DFT results

Ag₄Au (I4/m); mBEEF; atomic volume 17.3 Å3/atom
W3IrPt2 (P4/mmm); rev-vdW-DF2; atomic volume 15.2 Å3/atom
Al₂SrTe₄ (P4/nbm); DFT-PBEsol; atomic volume 31.9 Å3/atom
Hg₂Mg₂Se₃Te (P3m1), -1% biaxial strain in the (0001) plane; AM05; atomic volume 29.2 Å3/atom
Ca2RhPdGa (Imm2); DFT-PBEsol; atomic volume 20.4 Å3/atom
SnCuRh₂ (I4/mmm); DFT-HSE06; atomic volume 14.5 Å3/atom [measured: SnCuRh2 (Fm-3m): volume = 14.51 Å³/atom (diffraction)]
GaTi₅ (Cmmm); DFT-PBEsol; atomic volume 16.0 Å3/atom
IrBaSiO₆ (P312), -2% uniaxial strain along [11-20]; SevenNet-l3i5 (machine-learned potential); atomic volume 14.1 Å3/atom
CrB4 (Immm), -0.8% biaxial strain in the (001) plane; DFT-HSE06; atomic volume 7.1 Å3/atom [measured: unstrained CrB4 (Immm): volume = 7.45 Å³/atom (diffraction)]
MgTe (R3m); DFT-HSE06; atomic volume 33.8 Å3/atom [measured: MgTe (P63mc): volume = 32.42 Å³/atom (diffraction)]
SnSi₃ (Cm), +1.5% biaxial strain in the (001) plane; DFT-HSE06; atomic volume 23.8 Å3/atom
InZnTi₄C₂ (P6̄m2); rVV10+U; atomic volume 15.1 Å3/atom